Relaxed structures from a DFT study of Se on O's site in PbTiO3 (P4mm)

They can include metastable forms and reference structures, such as a clean host or a free molecule. Learned potentials proposed many of the starting structures, and made any amorphous part.

A periodic cell (O35Pb12SeTi12), relaxed in r2SCAN with forces of up to 0.12 eV/Å left:
60
Lattice="7.6846 -3.8423 4.4826 3.8423 7.6846 -4.4826 -3.8423 7.6846 4.4826" pbc="T T T"
O 3.829 5.775 -2.821
Ti 5.759 5.804 -2.405
O 1.941 1.954 -0.552
O 1.909 5.825 -0.62
O 5.757 5.895 -0.637
O 2.036 9.58 -0.617
Pb 3.938 3.959 0.015
Pb 7.67 3.857 0.106
Pb 3.777 7.644 0.127
Pb 7.709 7.615 0.115
Pb 0.004 7.692 0.139
Pb 0.002 11.507 0.127
Pb 3.769 11.553 0.123
O 1.914 -0.017 1.457
O -0.03 1.917 1.462
Ti 1.905 1.916 1.505
O 3.858 1.93 1.468
O 1.903 3.876 1.461
O 9.604 3.84 1.641
O 5.757 -0.011 1.657
O 7.668 1.915 1.676
O 5.758 3.866 1.662
O 3.849 5.725 1.742
O -0.019 5.753 1.663
O 0.004 9.607 1.704
O 7.69 5.73 1.756
O 1.876 7.669 1.766
O 5.762 7.656 1.836
O 3.822 9.588 1.823
O 1.885 11.533 1.77
Ti 5.721 1.932 2.053
Ti 9.59 1.932 2.099
Ti 1.917 5.718 2.112
Ti 9.63 5.759 2.1
Ti 5.775 5.776 2.219
Ti 1.94 9.603 2.201
Ti 5.75 9.588 2.218
O 5.668 1.931 3.823
O 5.707 -1.892 3.938
Se 1.925 1.923 3.9
O 1.898 5.628 3.876
O -1.892 5.699 3.956
O 5.786 5.738 3.987
O 1.947 9.608 3.961
O 5.747 9.584 3.998
Pb 7.576 0.118 4.482
Pb 0.112 7.586 4.485
Pb 7.576 11.435 4.464
Pb 3.895 3.881 4.622
Pb 3.857 7.685 4.603
O 5.793 0.003 6.201
O 0.005 5.798 6.192
O 3.855 5.79 6.241
O 5.769 7.68 6.182
O 3.86 1.918 6.317
O 5.795 3.845 6.255
O 1.919 3.85 6.33
Ti 5.773 5.763 6.631
Ti 5.743 1.905 6.678
Ti 1.914 5.744 6.659

A periodic cell (O35Pb12SeTi12, charge +2), relaxed in r2SCAN with forces of up to 0.39 eV/Å left:
60
Lattice="7.6846 -3.8423 4.4826 3.8423 7.6846 -4.4826 -3.8423 7.6846 4.4826" pbc="T T T"
O 3.841 5.768 -2.944
Ti 5.735 5.854 -2.431
O 5.577 5.99 -0.668
O 2.223 6.08 -0.658
O 1.942 1.94 -0.567
O 2.164 9.394 -0.633
Pb 3.958 4.01 -0.029
Pb 7.654 3.841 0.129
Pb 7.723 7.577 0.143
Pb 0.002 7.688 0.1
Pb 0.007 11.525 0.115
Pb 3.757 11.565 0.138
Pb 3.758 7.647 0.295
O 1.904 -0.004 1.427
O -0.013 1.931 1.426
Ti 1.942 1.928 1.42
O 3.835 1.91 1.546
O 1.939 3.876 1.511
O 9.624 3.857 1.544
O 3.852 5.821 1.628
O 5.77 -0.006 1.674
O 7.691 1.96 1.747
O 5.71 3.879 1.677
O 0.007 5.783 1.662
O 1.958 7.674 1.677
O 0.004 9.553 1.686
O 7.692 5.725 1.823
O 1.875 11.532 1.778
O 5.746 7.65 1.909
O 3.812 9.574 1.854
Ti 5.715 1.932 2.088
Ti 9.647 1.99 2.054
Ti 1.885 5.697 2.119
Ti 9.684 5.728 2.092
Ti 1.92 9.639 2.225
Ti 5.793 5.753 2.265
Ti 5.744 9.578 2.276
O 5.749 -1.847 3.93
Se 1.701 1.701 3.897
O 5.649 1.904 3.854
O -1.876 5.708 3.938
O 1.91 5.652 3.88
O 5.697 5.664 4.031
O 1.925 9.595 3.981
O 5.725 9.586 4.051
Pb 7.608 11.468 4.389
Pb 7.529 0.09 4.47
Pb 0.129 7.584 4.48
Pb 3.851 7.693 4.621
Pb 3.853 3.843 4.697
O 5.818 -0.007 6.217
O 5.735 3.829 6.199
O 3.845 5.739 6.191
O -0.011 5.8 6.221
O 5.787 7.691 6.225
O 3.832 1.889 6.323
O 1.9 3.83 6.327
Ti 5.782 5.773 6.593
Ti 5.746 1.903 6.665
Ti 1.897 5.755 6.655

A periodic cell (O35Pb12SeTi12, charge +2, atomic moments summing to 1.6 μB), relaxed in r2SCAN with forces of up to 0.13 eV/Å left:
60
Lattice="7.6846 -3.8423 4.4826 3.8423 7.6846 -4.4826 -3.8423 7.6846 4.4826" pbc="T T T"
O 3.847 5.766 -2.872
Ti 5.748 5.838 -2.426
O 5.734 5.906 -0.658
O 1.942 1.945 -0.575
O 2.031 5.897 -0.631
O 2.073 9.556 -0.624
Pb 3.969 4.004 -0.029
Pb 7.647 3.858 0.113
Pb 0.011 7.68 0.104
Pb 0.027 11.509 0.109
Pb 3.741 7.614 0.195
Pb 7.706 7.589 0.227
Pb 3.776 11.556 0.207
Ti 1.944 1.94 1.377
O 1.923 0 1.469
O -0.012 1.94 1.473
O 3.844 1.925 1.494
O 1.931 3.864 1.486
O 9.612 3.86 1.618
O -0.009 5.752 1.647
O 5.749 -0.012 1.652
O 7.67 1.925 1.725
O 5.741 3.873 1.68
O 3.853 5.761 1.696
O 1.907 7.664 1.73
O 0.001 9.584 1.687
O 1.917 11.526 1.712
O 7.678 5.764 1.752
O 3.83 9.585 1.834
O 5.758 7.661 1.891
Ti 5.709 1.936 2.073
Ti 9.6 1.95 2.083
Ti 1.905 5.695 2.11
Ti 9.667 5.747 2.099
Ti 1.932 9.603 2.199
Ti 5.758 5.756 2.259
Ti 5.742 9.581 2.297
O 5.636 1.906 3.84
O 5.665 -1.805 3.937
Se 1.897 1.885 3.875
O 1.891 5.62 3.873
O -1.825 5.653 3.948
O 5.712 5.672 4.029
O 1.933 9.611 3.954
O 5.729 9.59 4.069
Pb 7.536 0.117 4.449
Pb 0.136 7.572 4.454
Pb 7.579 11.446 4.463
Pb 3.84 7.699 4.607
Pb 3.896 3.882 4.712
O 5.764 0.008 6.143
O 0.004 5.762 6.134
O 5.761 3.829 6.221
O 3.839 5.75 6.217
O 5.768 7.678 6.2
O 3.841 1.912 6.351
O 1.908 3.84 6.356
Ti 5.79 5.783 6.587
Ti 5.764 1.9 6.674
Ti 1.897 5.769 6.66

A periodic cell (O35Pb12SeTi12, charge +4), relaxed in r2SCAN with forces of up to 0.30 eV/Å left:
60
Lattice="7.6846 -3.8423 4.4826 3.8423 7.6846 -4.4826 -3.8423 7.6846 4.4826" pbc="T T T"
O 3.851 5.747 -2.808
Ti 5.776 5.797 -2.447
O 5.919 5.869 -0.664
O 1.975 5.792 -0.551
O 1.96 9.584 -0.582
O 2.038 1.997 -0.483
Pb 3.89 4.021 0.006
Pb 7.625 3.789 0.051
Pb -0.008 7.696 0.138
Pb 3.753 7.681 0.13
Pb 0.027 11.486 0.104
Pb 3.804 11.512 0.116
Pb 7.653 7.335 0.311
Ti 1.678 1.897 1.367
O 1.855 -0.004 1.469
O -0.108 1.959 1.58
O 5.715 0.037 1.679
O 7.708 1.914 1.735
O 1.947 3.806 1.653
O 5.699 3.838 1.707
O 9.601 3.831 1.679
O -0.041 5.722 1.695
O 7.623 5.699 1.745
O 3.836 5.793 1.68
O 1.903 7.677 1.711
O 5.822 7.676 1.706
O 0.002 9.623 1.743
O 3.873 9.567 1.722
O 1.961 11.525 1.683
O 3.768 1.858 1.904
Ti 5.875 1.947 2.147
Ti 1.881 5.714 2.113
Ti 9.642 1.922 2.161
Ti 5.669 5.738 2.232
Ti 9.575 5.689 2.153
Ti 1.929 9.6 2.18
Ti 5.748 9.611 2.257
Se 2.992 1.801 3.485
O 5.444 -1.773 3.927
O 5.866 1.938 3.908
O -1.936 5.684 3.888
O 1.908 5.755 3.882
O 1.908 9.617 3.949
O 5.695 5.77 3.998
O 5.745 9.579 4.02
Pb 7.502 0.181 4.444
Pb 0.103 7.545 4.393
Pb 7.537 11.321 4.435
Pb 3.831 7.712 4.609
Pb 3.892 4.126 4.772
O -0.012 5.79 6.028
O 5.618 -0.021 6.082
O 5.77 7.685 6.231
O 3.788 1.973 6.271
O 1.884 3.868 6.283
O 5.755 3.889 6.258
O 3.817 5.828 6.362
Ti 5.695 1.928 6.614
Ti 1.834 5.812 6.638
Ti 5.806 5.825 6.664

A periodic cell (O35Pb12SeTi12, charge +1, atomic moments summing to 0.8 μB), relaxed in r2SCAN with forces of up to 0.13 eV/Å left:
60
Lattice="7.6846 -3.8423 4.4826 3.8423 7.6846 -4.4826 -3.8423 7.6846 4.4826" pbc="T T T"
O 3.842 5.769 -2.83
Ti 5.757 5.816 -2.417
O 5.786 5.881 -0.652
O 1.949 1.957 -0.551
O 1.915 5.807 -0.621
O 2.051 9.607 -0.637
Pb 3.947 3.977 0.006
Pb 7.654 3.863 0.1
Pb 3.74 7.623 0.123
Pb 0.008 7.682 0.135
Pb 0.014 11.498 0.114
Pb 7.707 7.609 0.189
Pb 3.778 11.544 0.19
Ti 1.917 1.926 1.439
O 1.926 -0.009 1.472
O -0.025 1.933 1.459
O 3.85 1.932 1.476
O 1.91 3.862 1.488
O 5.743 -0.011 1.646
O 9.606 3.852 1.644
O -0.017 5.741 1.648
O 7.666 1.912 1.693
O 5.759 3.872 1.676
O 7.682 5.768 1.726
O 0.008 9.609 1.701
O 1.926 11.526 1.716
O 3.848 5.727 1.753
O 1.876 7.663 1.768
O 3.825 9.579 1.822
O 5.758 7.664 1.851
Ti 5.711 1.934 2.057
Ti 9.583 1.929 2.1
Ti 1.913 5.704 2.122
Ti 9.645 5.761 2.084
Ti 5.764 5.774 2.238
Ti 1.933 9.594 2.203
Ti 5.751 9.587 2.259
O 5.648 1.913 3.827
O 5.65 -1.829 3.936
Se 1.921 1.922 3.893
O 1.878 5.626 3.883
O -1.836 5.65 3.952
O 5.784 5.732 4.006
O 1.94 9.621 3.959
O 5.741 9.582 4.034
Pb 7.563 0.13 4.451
Pb 0.126 7.573 4.462
Pb 7.57 11.427 4.477
Pb 3.919 3.894 4.628
Pb 3.851 7.689 4.61
O 5.756 0.014 6.132
O 0.007 5.763 6.128
O 5.772 7.677 6.185
O 3.854 1.925 6.344
O 5.799 3.842 6.26
O 3.849 5.781 6.262
O 1.911 3.847 6.359
Ti 5.779 5.771 6.62
Ti 5.761 1.905 6.677
Ti 1.908 5.759 6.66

A periodic cell (O35Pb12SeTi12, charge +3, atomic moments summing to 0.8 μB), relaxed in r2SCAN with forces of up to 0.14 eV/Å left:
60
Lattice="7.6846 -3.8423 4.4826 3.8423 7.6846 -4.4826 -3.8423 7.6846 4.4826" pbc="T T T"
O 3.846 5.753 -2.867
Ti 5.762 5.799 -2.464
O 5.777 5.816 -0.69
O 2.029 5.837 -0.595
O 2.005 9.557 -0.6
O 2.12 1.986 -0.549
Pb 3.929 4.045 -0.051
Pb 7.586 3.802 0.117
Pb 0.031 7.701 0.116
Pb 3.784 7.662 0.121
Pb 0.036 11.504 0.078
Pb 3.798 11.531 0.101
Pb 7.723 7.445 0.223
Ti 1.711 1.898 1.296
O 1.908 0 1.43
O -0.082 1.909 1.477
O 1.907 3.854 1.486
O 9.601 3.825 1.646
O 5.662 0.052 1.731
O 5.66 3.82 1.74
O -0.004 5.768 1.652
O 3.854 5.783 1.663
O 1.928 7.682 1.688
O 0.019 9.624 1.668
O 3.885 9.594 1.704
O 1.948 11.524 1.65
O 7.647 1.914 1.819
O 7.636 5.69 1.791
O 5.791 7.672 1.79
Ti 9.615 1.935 2.12
Ti 1.913 5.711 2.078
Ti 9.583 5.713 2.132
Ti 1.951 9.605 2.149
O 3.639 1.922 2.189
Ti 5.764 1.947 2.251
Ti 5.707 5.767 2.254
Ti 5.754 9.58 2.271
Se 2.493 1.944 3.58
O 5.599 -1.912 3.938
O -1.813 5.68 3.916
O 1.918 5.715 3.853
O 1.898 9.62 3.91
O 5.758 1.94 4.01
O 5.685 5.762 4.024
O 5.682 9.599 4.04
Pb 0.111 7.497 4.396
Pb 7.505 11.349 4.408
Pb 7.533 0.187 4.458
Pb 3.788 7.725 4.646
Pb 3.933 4.051 4.774
O 0.01 5.751 6.076
O 5.748 -0.028 6.171
O 5.775 7.694 6.202
O 1.94 3.838 6.272
O 5.776 3.883 6.263
O 3.835 5.83 6.307
O 3.84 1.939 6.397
Ti 5.736 1.906 6.636
Ti 5.83 5.818 6.607
Ti 1.867 5.765 6.664

A periodic cell (O35Pb12SeTi12, charge +6), relaxed in r2SCAN with forces of up to 0.33 eV/Å left:
60
Lattice="7.6846 -3.8423 4.4826 3.8423 7.6846 -4.4826 -3.8423 7.6846 4.4826" pbc="T T T"
O 3.786 5.748 -2.673
Ti 5.716 5.771 -2.252
Ti 1.892 5.763 -2.179
O 1.901 9.724 -0.571
O 5.75 5.781 -0.494
O 1.911 1.878 -0.419
O 1.915 5.751 -0.35
Pb 4.051 3.877 0.026
Pb 0.035 7.852 0.002
Pb 7.722 3.81 0.142
Pb 7.705 7.631 0.088
Pb 3.917 7.723 0.077
Pb 3.291 11.488 0.251
Ti 1.918 1.741 1.417
O 0.012 5.7 1.634
O 3.86 5.795 1.587
O 1.935 -0.065 1.706
O 5.775 -0.116 1.684
O 3.806 1.858 1.684
O 5.744 3.826 1.712
O 7.688 5.782 1.663
Ti 1.904 5.875 1.663
O 5.76 7.757 1.667
O 3.804 9.666 1.698
O 0.041 1.902 1.751
O 7.702 1.858 1.771
O 9.579 3.81 1.809
O 1.921 7.697 1.751
O -0.017 9.583 1.782
O 1.798 11.505 1.815
O 1.938 3.777 1.871
Ti 5.736 1.891 2.081
Ti 5.783 5.765 2.078
Ti 9.635 5.75 2.127
Ti -1.899 9.631 2.23
Ti 5.774 9.62 2.151
Ti 1.897 9.571 2.276
Se 1.895 3.749 3.67
O 1.943 5.474 3.724
O 5.79 -2.061 3.881
O 5.757 1.918 3.87
O -1.893 5.589 3.924
O 5.798 5.709 3.879
O 5.778 9.658 3.911
O 1.927 9.549 4.032
Pb 7.453 0.054 4.407
Pb 0.12 7.456 4.54
Pb 7.514 11.34 4.55
Pb 3.884 7.67 4.641
Pb 7.532 7.676 4.614
Pb 4.37 3.839 4.657
O 1.936 3.809 5.889
O 5.76 -0.03 6.084
O 3.875 1.964 6.167
O 5.881 3.818 6.233
O -0.038 5.638 6.165
O 3.92 5.66 6.192
O 5.748 7.661 6.32
Ti 5.782 1.835 6.627
Ti 1.94 5.669 6.605

A periodic cell (O35Pb12SeTi12, charge +5, atomic moments summing to 0.8 μB), relaxed in r2SCAN with forces of up to 0.23 eV/Å left:
60
Lattice="7.6846 -3.8423 4.4826 3.8423 7.6846 -4.4826 -3.8423 7.6846 4.4826" pbc="T T T"
O 3.784 5.77 -2.648
Ti 1.899 5.755 -2.167
Ti 5.728 5.756 -2.212
O 1.844 9.617 -0.567
O 5.745 5.798 -0.452
O 1.908 1.87 -0.412
O 1.911 5.776 -0.343
Pb 4.036 3.879 0.049
Pb 0.045 7.87 0.018
Pb 7.717 3.805 0.136
Pb 7.724 7.647 0.07
Pb 3.906 7.747 0.088
Pb 3.278 11.502 0.218
Ti 1.908 1.726 1.417
O 5.784 -0.134 1.648
O -0.001 5.689 1.634
O 3.859 5.82 1.598
O 7.697 5.775 1.636
O 5.78 7.779 1.625
O 1.927 -0.074 1.709
O 3.803 1.834 1.688
O 7.706 1.857 1.748
O 5.736 3.831 1.743
Ti 1.881 5.878 1.695
O 3.794 9.634 1.748
O 0.038 1.892 1.773
O 1.965 3.775 1.783
O 9.564 3.799 1.784
O 1.892 7.699 1.76
O -0.015 9.598 1.764
O 1.79 11.511 1.928
Ti 5.744 1.863 2.05
Ti 5.796 5.802 2.047
Ti 9.628 5.736 2.139
Ti 5.774 9.634 2.133
Ti -1.899 9.609 2.242
Ti 1.902 9.592 2.309
Se 1.922 3.687 3.609
O 1.921 5.44 3.697
O 5.769 1.825 3.834
O 5.854 5.815 3.846
O 5.802 -2.066 3.863
O -1.971 5.683 3.922
O 5.802 9.654 3.896
O 1.912 9.539 4.066
Pb 7.466 0.05 4.444
Pb 0.106 7.437 4.531
Pb 7.528 11.323 4.542
Pb 4.436 3.859 4.577
Pb 3.895 7.663 4.629
Pb 7.542 7.68 4.646
O 1.929 3.799 5.861
O 5.756 -0.034 6.127
O 3.876 1.968 6.131
O -0.04 5.671 6.215
O 3.93 5.674 6.178
O 5.898 3.836 6.306
O 5.75 7.669 6.317
Ti 5.751 1.872 6.633
Ti 1.944 5.655 6.591

A periodic cell (O35Pb12SeTi12), relaxed in r2SCAN:
60
Lattice="7.6846 -3.8423 4.4826 3.8423 7.6846 -4.4826 -3.8423 7.6846 4.4826" pbc="T T T"
O 3.86 5.471 -2.671
Ti 5.774 5.398 -2.164
O 1.922 2.007 -0.642
O 1.954 5.801 -0.601
O 1.958 9.555 -0.632
O 5.764 5.521 -0.406
Pb -0.008 3.865 0.044
Pb -0.033 7.695 0.044
Pb 3.817 3.851 0.113
Pb 3.827 7.685 0.068
Pb 7.707 7.668 0.091
Pb 3.803 11.531 0.083
Pb 7.711 3.797 0.168
O 9.761 3.818 1.621
O 1.915 4.013 1.635
O 7.735 5.726 1.644
O 5.809 7.674 1.608
O 1.93 11.358 1.607
Se 1.746 -0.004 1.735
O 5.636 0.014 1.687
O 7.695 1.891 1.695
O 5.824 3.83 1.734
O 0.005 5.812 1.668
O 3.85 5.779 1.738
O 1.927 7.691 1.654
O 0.003 9.573 1.679
O 3.843 9.569 1.726
O 3.815 2.102 1.837
O 0.024 2.197 1.797
Ti 9.679 1.907 2.128
Ti 5.78 5.757 2.087
Ti 9.68 5.768 2.094
Ti 5.759 9.599 2.052
Ti 5.745 1.933 2.163
Ti 1.914 5.847 2.172
Ti 1.909 9.538 2.169
Ti 1.934 2.277 2.325
O -1.933 5.698 3.817
O 5.859 9.553 3.838
O 5.853 -1.905 3.903
O 5.807 1.931 3.923
O 1.839 5.804 3.94
O 5.818 5.8 3.857
O 1.862 9.595 3.937
O 1.89 2.136 4.082
Pb 0.051 7.706 4.449
Pb 7.654 7.652 4.495
Pb 3.872 3.892 4.608
Pb 3.858 7.705 4.593
O 5.715 0.017 6.094
O 3.847 1.936 6.096
O 5.732 3.868 6.144
O 3.805 5.811 6.141
O 5.722 7.671 6.083
O 1.963 3.859 6.218
O -0.034 5.588 6.309
Ti 5.772 1.907 6.551
Ti 1.88 5.775 6.615
Ti 5.766 5.794 6.579
Pb 3.678 3.802 8.696

A periodic cell (O35Pb12SeTi12, charge +2), relaxed in r2SCAN with forces of up to 0.12 eV/Å left:
60
Lattice="7.6846 -3.8423 4.4826 3.8423 7.6846 -4.4826 -3.8423 7.6846 4.4826" pbc="T T T"
O 3.854 5.499 -2.683
Ti 5.691 5.494 -2.19
O 1.978 2.13 -0.682
O 1.924 5.747 -0.604
O 1.978 9.517 -0.628
O 5.745 5.584 -0.431
Pb 0.063 3.883 0.003
Pb 3.812 3.842 0.099
Pb 7.645 3.778 0.113
Pb 3.78 7.642 0.096
Pb 7.754 7.625 0.116
Pb -0.021 7.694 0.062
Pb 3.755 11.594 0.073
Se 1.488 0.231 1.572
O 9.73 3.791 1.557
O 5.807 7.635 1.647
O 0.02 9.628 1.647
O 5.7 0.062 1.66
O 7.707 1.909 1.686
O 5.829 3.831 1.749
O 7.746 5.716 1.713
O 0.025 5.825 1.67
O 1.906 7.689 1.683
O 3.828 9.524 1.694
O 2.027 11.434 1.685
O 1.826 3.96 1.769
O 3.816 5.754 1.782
O 0.304 1.64 1.874
O 3.886 2.063 1.912
Ti 5.709 9.534 1.955
Ti 9.653 1.914 2.112
Ti 5.737 5.727 2.127
Ti 9.596 5.677 2.103
Ti 1.899 9.568 2.141
Ti 5.82 1.928 2.21
Ti 1.894 5.846 2.214
Ti 2.148 2.306 2.503
O -1.882 5.679 3.835
O 5.828 9.569 3.772
O 5.791 -1.892 3.85
O 5.782 5.78 3.894
O 1.847 9.603 3.91
O 5.876 1.868 3.975
O 1.779 5.881 3.99
O 1.978 2.042 4.243
Pb 0.113 7.741 4.415
Pb 3.873 7.721 4.543
Pb 7.631 7.676 4.461
Pb 3.929 3.917 4.665
O 5.72 7.701 6.032
O 5.938 -0.114 6.162
O 3.898 1.899 6.164
O 1.877 3.91 6.241
O 5.748 3.865 6.194
O 3.793 5.806 6.164
O -0.182 5.943 6.214
Ti 5.811 1.88 6.567
Ti 1.85 5.839 6.555
Ti 5.781 5.829 6.559
Pb 3.472 3.746 8.378

A periodic cell (O35Pb12SeTi12, charge +4), relaxed in r2SCAN with forces of up to 0.18 eV/Å left:
60
Lattice="7.6846 -3.8423 4.4826 3.8423 7.6846 -4.4826 -3.8423 7.6846 4.4826" pbc="T T T"
Se 4.722 7.88 -1.966
O 5.567 5.929 -0.951
O 2.189 6.008 -0.701
O 2.002 9.307 -0.635
O 1.929 1.887 -0.459
Pb 3.848 4 -0.085
Pb 7.676 3.812 0.016
Pb -0.056 7.654 0.089
Pb 3.661 7.638 0.37
O 9.661 3.856 1.449
O -0.047 13.237 1.38
O 5.737 7.661 1.516
O 7.726 1.985 1.641
O 5.704 3.877 1.62
O 1.982 3.979 1.605
O 3.83 5.853 1.602
O 3.827 9.485 1.565
O 5.82 0.023 1.664
O 7.69 5.761 1.675
O 1.914 7.656 1.716
O 1.998 11.401 1.684
O 3.865 1.826 1.754
O 0.015 5.762 1.773
O 0.004 9.581 1.752
Ti 1.916 13.196 1.783
O 0.187 1.817 1.895
Ti 9.682 1.949 2.01
Ti 5.805 9.577 2.046
Ti 5.835 1.937 2.093
Ti 5.793 5.737 2.102
Ti 9.574 5.703 2.099
Ti 1.867 5.767 2.239
Ti 1.865 9.562 2.188
Ti 2.178 2.278 2.297
Ti -1.879 5.736 2.286
Ti -1.929 9.6 2.275
O 5.73 9.524 3.815
O 5.81 -1.822 3.905
O 5.874 1.895 3.86
O 5.78 5.754 3.859
O 1.927 9.574 3.94
O 1.927 5.723 3.993
O 2.15 2.322 4.065
O -1.885 5.807 4.075
Pb 7.446 11.438 4.112
Pb 3.896 0.002 4.537
Pb 7.603 0.059 4.503
Pb 0.12 3.759 4.525
Pb 7.56 7.522 4.474
Pb 0.109 7.749 4.507
Pb 3.893 7.665 4.618
Pb 3.987 3.902 4.667
O -0.05 5.892 6.142
O 5.888 -0.06 6.247
O 5.722 7.654 6.237
O 3.904 1.869 6.287
O 1.851 3.848 6.314
O 5.796 3.801 6.321
O 3.842 5.714 6.281
Ti 1.897 5.813 6.606

A periodic cell (O35Pb12SeTi12, charge +4, atomic moments summing to 1.6 μB), relaxed in r2SCAN with forces of up to 0.25 eV/Å left:
60
Lattice="7.6846 -3.8423 4.4826 3.8423 7.6846 -4.4826 -3.8423 7.6846 4.4826" pbc="T T T"
O 3.845 5.683 -2.951
Se 4.925 7.549 -1.856
O 5.712 6.101 -1.078
O 2.041 5.945 -0.66
O 1.994 9.418 -0.605
O 1.951 1.903 -0.446
Pb 3.867 4.038 -0.061
Pb 7.694 3.858 0.072
Pb -0.075 7.645 0.102
Pb 7.754 7.706 0.108
Pb 3.61 7.703 0.455
O 9.624 3.862 1.508
O 1.965 3.981 1.524
Ti 2.05 13.141 1.544
O 5.79 0.007 1.647
O 3.83 1.852 1.62
O 5.71 3.9 1.629
O 0.098 1.838 1.673
O 7.693 1.971 1.652
O 3.832 5.818 1.708
O 7.694 5.765 1.69
O 5.772 7.674 1.652
O 3.828 9.551 1.741
O 1.945 11.392 1.685
O -0.001 5.732 1.768
O -0.003 9.597 1.773
O 1.856 7.667 1.88
Ti 2.037 2.225 1.974
Ti 5.783 1.957 2.052
Ti 9.631 1.966 2.057
Ti 9.639 5.726 2.121
Ti 5.803 5.761 2.176
Ti 5.804 9.57 2.184
Ti -1.894 5.742 2.27
Ti 1.881 5.763 2.251
Ti -1.91 9.597 2.264
Ti 1.87 9.571 2.259
O 5.781 -1.891 3.844
O 5.809 1.936 3.826
O 2.057 2.213 3.776
O 5.829 5.745 3.938
O 5.768 9.555 3.938
O 1.939 5.648 4
O 1.889 9.617 4.01
O -1.892 5.766 4.08
Pb 0.209 3.615 4.447
Pb 7.573 0.099 4.484
Pb 7.541 7.522 4.509
Pb 0.146 7.762 4.454
Pb 3.917 3.813 4.622
Pb 3.901 7.668 4.636
O 0.015 5.793 6.072
O 5.829 -0.021 6.216
O 1.921 3.797 6.223
O 5.769 7.676 6.227
O 3.896 1.88 6.266
O 5.796 3.802 6.322
O 3.872 5.732 6.262
Ti 1.935 5.783 6.544
Pb 3.634 3.955 8.715

A periodic cell (O35Pb12SeTi12, charge +1, atomic moments summing to 0.8 μB), relaxed in r2SCAN with forces of up to 0.18 eV/Å left:
60
Lattice="7.6846 -3.8423 4.4826 3.8423 7.6846 -4.4826 -3.8423 7.6846 4.4826" pbc="T T T"
O 3.885 5.58 -2.678
Ti 5.752 5.416 -2.152
O 1.938 2.051 -0.656
O 1.953 5.782 -0.592
O 1.94 9.561 -0.608
O 5.749 5.542 -0.393
Pb -0.034 7.692 0.039
Pb 0.013 3.846 0.051
Pb 3.803 3.828 0.117
Pb 3.828 7.661 0.085
Pb 7.727 7.653 0.11
Pb 3.782 11.557 0.079
Pb 7.679 3.795 0.173
Se 1.78 0.016 1.635
O 9.731 3.822 1.605
O 1.911 7.687 1.639
O 5.806 7.67 1.627
O 1.931 11.381 1.626
O 5.663 0.019 1.661
O 7.691 1.902 1.71
O 5.769 3.81 1.745
O 1.922 3.996 1.685
O 7.723 5.705 1.665
O 0.014 5.8 1.676
O 3.839 5.793 1.739
O 0.006 9.576 1.657
O 3.836 9.566 1.711
O 0.054 2.095 1.831
O 3.789 2.018 1.859
Ti 5.753 9.59 2.013
Ti 9.662 1.915 2.138
Ti 5.773 5.749 2.095
Ti 9.664 5.751 2.12
Ti 1.906 9.539 2.131
Ti 5.748 1.917 2.183
Ti 1.916 5.848 2.168
Ti 1.933 2.271 2.377
O -1.925 5.659 3.814
O 5.866 9.611 3.811
O 5.86 -1.926 3.887
O 5.805 1.897 3.941
O 5.807 5.795 3.864
O 1.828 5.866 3.947
O 1.835 9.546 3.908
O 1.901 2.111 4.134
Pb 7.433 11.487 4.156
Pb 0.147 7.718 4.375
Pb 7.663 7.668 4.48
Pb 3.896 3.894 4.611
Pb 3.888 7.707 4.582
O 5.744 -0.019 6.109
O 3.854 1.935 6.108
O 3.817 5.821 6.141
O 5.762 7.704 6.082
O 1.953 3.882 6.224
O 5.74 3.865 6.163
O -0.061 5.676 6.299
Ti 5.781 1.902 6.555
Ti 1.882 5.791 6.593
Ti 5.775 5.804 6.574

A periodic cell (O35Pb12SeTi12, charge +3, atomic moments summing to 0.8 μB), relaxed in r2SCAN with forces of up to 0.23 eV/Å left:
60
Lattice="7.6846 -3.8423 4.4826 3.8423 7.6846 -4.4826 -3.8423 7.6846 4.4826" pbc="T T T"
Se 4.768 7.911 -2.124
O 5.609 5.998 -0.993
O 2.096 5.879 -0.709
O 1.949 9.407 -0.655
O 1.986 1.953 -0.503
Pb 3.833 3.999 -0.066
Pb 7.672 3.828 0.023
Pb -0.036 7.64 0.104
Pb 7.724 7.677 0.072
Pb 3.953 11.429 0.066
Pb 3.691 7.63 0.335
O -0.046 13.218 1.406
O 9.661 3.849 1.465
O 7.72 1.969 1.613
O 5.738 3.875 1.622
O 1.966 3.986 1.598
O 5.785 7.658 1.624
O 5.801 0.025 1.657
O 7.684 5.75 1.653
O 3.838 5.804 1.71
O 3.83 9.534 1.68
O 0.013 9.6 1.725
O 1.977 11.399 1.693
O 0.186 1.867 1.8
O 3.871 1.868 1.754
O 0.015 5.74 1.772
O 1.881 7.655 1.796
Ti 1.914 13.192 1.759
Ti 9.673 1.927 2
Ti 5.839 1.946 2.087
Ti 5.771 5.734 2.147
Ti 9.566 5.713 2.081
Ti 5.777 9.563 2.078
Ti 1.884 9.549 2.214
Ti -1.908 9.606 2.232
Ti 2.177 2.29 2.302
Ti -1.873 5.728 2.272
Ti 1.887 5.778 2.267
O 5.75 9.562 3.849
O 5.783 -1.844 3.892
O 5.883 1.917 3.854
O 5.812 5.718 3.905
O 1.916 5.709 4.021
O 1.89 9.583 3.97
O 2.115 2.28 4.073
O -1.888 5.771 4.064
Pb 7.44 11.427 4.105
Pb 7.648 0.058 4.502
Pb 7.588 7.514 4.46
Pb 0.082 7.759 4.515
Pb 3.879 7.658 4.609
Pb 3.973 3.878 4.685
O -0.038 5.851 6.113
O 5.858 -0.048 6.207
O 5.713 7.645 6.174
O 3.907 1.896 6.281
O 1.887 3.849 6.3
O 5.814 3.803 6.314
O 3.845 5.725 6.268
Ti 1.896 5.808 6.593
